First-principles data

- NaSnSbTe$_{3}$ (#156): r2SCAN+rVV10 ΔH$_{f}$ -0.45 eV atom⁻¹
- Th$_{2}$SiN$_{2}$ (#139): r²SCAN V/N 21.1 A^3/atom
- lithium borohydride (#82): a learned potential, harmonic, on a structure that the potential relaxed and DFT didn't minimum optical mode frequency at Γ from a machine-learning force field (MLFF, imaginary modes negative) 89 cm⁻¹, highest zone-centre mode wavenumber from an ML force field neglecting LO/TO splitting 2454 cm⁻¹, lowest phonon frequency at cell-doubling wavevectors from a machine-learning potential (negative if imaginary) -165 cm⁻¹, largest imaginary phonon frequency from a machine-learning potential (given as negative, 0 if none) -165 cm⁻¹, maximum phonon frequency (machine-learning potential) 2483 cm⁻¹
- lanthanum oxybromide (#129): GGA-PBEsol magnetic moment per atom 0.00 μB per atom
- BaMg$_{2}$N$_{2}$ (barium magnesium nitride) (#164): r²SCAN m$_{h}$* along the heaviest direction 1.44 m₀, energy separation between the highest and second-highest valence bands at the VBM k-point 0.12 eV, minimum vertical separation between the two lowest conduction bands near the CBM 3.42 eV, smallest energy separation to the next band among states near the valence band maximum 0.03 eV, energy separation between the CBM and the opposite-spin conduction band edge 0.00 eV, splitting between the spin-up and spin-down valence band maxima 0.00 eV
- NaNi$_{2}$As$_{2}$ (sodium nickel arsenide) (#139): r2SCAN, from the optical spectrum Drude plasma energy ħω_p 5.06 eV
- B20 PdGa: a learned potential, at 300 K with vibrations, on a structure that the potential relaxed and DFT didn't volume at 300 K from a machine-learned potential including vibrational effects 14.67 A^3/atom [expt.: volume = 14.68 Å³/atom (295 K, diffraction)]
- cadmium thiogallate (CdGa$_{2}$S$_{4}$): r2SCAN+rVV10 frequency of the lowest Γ-point optical mode 84 cm⁻¹, highest optical phonon frequency for q → 0 including the nonanalytic term 393 cm⁻¹
- GaSeCl (#156): r²SCAN V/N 26.9 A^3/atom
- Ca2Pd4Zn3Al3 (P6/mmm): r2SCAN+rVV10 principal component of the electric field gradient at the calcium nucleus 3.66 10²¹ V/m², calcium quadrupole asymmetry parameter 0.00, highest ⁴³Ca NQR frequency 0.77 MHz, magnitude of the ⁴³Ca quadrupole coupling constant (QCC) 3.61 MHz
- K2ZnGeS4 (I-4): r²SCAN (remark: without LO-TO splitting) top zone-centre optical mode 387 cm⁻¹
- TlAlO$_{2}$ (thallium aluminum oxide) (#227): r2SCAN, averaged at 300 K ⟨m$_{h}$*⟩ 2.16 m₀